DFT (LDA) predicts that CdP2 (P-3m1) (remark: doubtful: it relaxed to a cell whose proportions differ from the given one's by over 8%) has a mean atomic volume of 19.6 A^3/atom. Experimentally, CdP2 (Pna21) has a volume of 23.07 Å³/atom (diffraction).
DFT-HSE06 gives Tl3TeBr (C2/m) (-3% (100) biaxial strain) (remark: without LO-TO splitting) a highest optical phonon frequency at Γ of 104 1/cm.
DFT-PBEsol gives CoPb2 (I4/mcm) a density of states N(E) averaged over approximately E_F ± 0.2 eV of 0.766 states/eV per atom, a polycrystalline shear modulus in the Voigt-Reuss-Hill approximation of 36.66 GPa, an isotropic Young's modulus in the Voigt–Reuss–Hill (VRH) scheme of 96.72 GPa, an elastic modulus C11 of 160.4 GPa, an elastic modulus C12 of 50.97 GPa and an elastic modulus C13 of 57.97 GPa.
DFT-r2SCAN gives Ru4V3Zr (Im-3m) a net magnetization of 0.33 μB/atom.
PET-OMAD-S (machine-learned potential) gives Ag3BaGe (I4mm) a polycrystalline shear modulus in the Voigt-Reuss-Hill approximation of 16.70 GPa, an isotropic Young's modulus in the Voigt–Reuss–Hill (VRH) scheme of 45.88 GPa, an elastic modulus C11 of 104.6 GPa, an elastic modulus C12 of 23.40 GPa, an elastic modulus C13 of 52.30 GPa and an elastic modulus C33 of 79.12 GPa.
r2SCAN+D3(BJ) predicts that AlInS3 (C2/m) has a unit-cell parameter a of 12.74 angstrom, a cell length b of 3.684 angstrom, a lattice parameter c of 9.877 angstrom, a density of 3.418 g/cm3, an avg. NN distance r_NN of 2.309 angstrom and a β (conventional cell) of 94.03 deg.
DFT-HSE06 predicts that TiCaN2 (P4/nmm) has a theoretical electronic band gap of 1.95 eV.
DFT (LDA) predicts that Al2Zn3 (I4/mmm) has a density of states N(E) averaged over approximately E_F ± 0.2 eV of 0.274 states/eV per atom.
DFT-PBEsol predicts that Au2SbAsS4 (P1) (-3% (010) biaxial strain) has a strain energy of 4.655 meV/atom and an average in-plane stress (σ_xx + σ_yy)/2 (tensile > 0) of -1.071 GPa.
AM05 gives InPtZrLi (F-43m) a hole effective mass (harmonic mean over directions) of 0.736 m₀, a polycrystalline shear modulus in the Voigt-Reuss-Hill approximation of 72.25 GPa, an isotropic Young's modulus in the Voigt–Reuss–Hill (VRH) scheme of 183.7 GPa, an elastic modulus C11 of 192.9 GPa and an elastic modulus C12 of 104.0 GPa.
DFT-r2SCAN predicts that PdZr (Cmcm) has a density of 8.626 g/cm3, an avg. NN distance r_NN of 2.797 angstrom, a unit-cell parameter a of 3.370 angstrom, a cell length b of 10.42 angstrom, a lattice parameter c of 4.334 angstrom and a mean bond length between the Pd site and its 11 nearest neighbours of 2.937 angstrom.
DFT-PBEsol predicts that AlTlPAs (Cc) (remark: without LO-TO splitting) has a highest optical phonon frequency at Γ of 430 1/cm.
DFT-r2SCAN gives Zn2PdLaCa (Imm2) (-1.2% (100) biaxial strain) a lowest zone-centre optic mode frequency (negative when imaginary) of 71.70 1/cm.
MACE-MPA-0 (machine-learned potential) gives HfGeN2O (I4mm) a compression modulus of 136 GPa.
DFT-PBEsol predicts that PdPtMg2 (I4/mmm) has an enthalpy of formation of -0.77 eV/atom.
r2SCAN+SOC gives Bi4Ir4TeSe3 (R3) (remark: doubtful: it includes the strain energy of another functional's geometry) an enthalpy of formation of -0.24 eV/atom.
PBEsol+DMFT gives CuPt2Rh (Pmmm) a maximum long-time d-shell magnetic moment in the paramagnetic phase of 0.230 μB, a largest unscreened (instantaneous) d-shell local moment of 1.257 μB and a quasiparticle mass enhancement of 1.133.
DFT-r2SCAN gives LaGe2NbO8 (I-4m2) a density of 5.489 g/cm3, an avg. NN distance r_NN of 1.840 angstrom, a unit-cell parameter a of 7.001 angstrom, a lattice parameter c of 6.234 angstrom and a mean bond length between the La site and its 8 nearest neighbours of 2.420 angstrom.
PET-OMAD-S (machine-learned potential) gives Co2Si3Ge (Pn-3m) a polycrystalline shear wave velocity of 3.449 km/s and a Debye temperature from elastic wave velocities of 489.4 K.
PET-OMAD-S (machine-learned potential) predicts that HgMg4STe4 (R3m) has a mean atomic volume of 31.3 A^3/atom.
DFT-PBEsol predicts that Ti3AsN2 (P63/mmc) has an elastic modulus C33 of 352.0 GPa, an elastic modulus C44 of 151.9 GPa, a Voigt-Reuss-Hill Poisson ratio ν_VRH of 0.267, a longitudinal wave speed c_L in a polycrystal of 7.940 km/s, a polycrystalline shear wave velocity of 4.474 km/s and a Debye temperature from elastic wave velocities of 658.4 K.
SCAN predicts that SnAgPt2 (Fm-3m) has an enthalpy of formation of -0.22 eV/atom.
r2SCAN+D3(BJ) gives Hf3Te2 (I4/mmm) a lowest zone-centre optic mode frequency (negative when imaginary) of 60.09 1/cm.
DFT-r2SCAN predicts that InAl2P3 (Imm2) (at 1 GPa) (remark: without LO-TO splitting) has a highest optical phonon frequency at Γ of 451 1/cm.